RbIn(PO4)(OH) (P43212): theory against experiment

Volume. Calculations give 13.87 Å³/atom with r²SCAN. In the lab it is 13.72 Å³/atom (diffraction).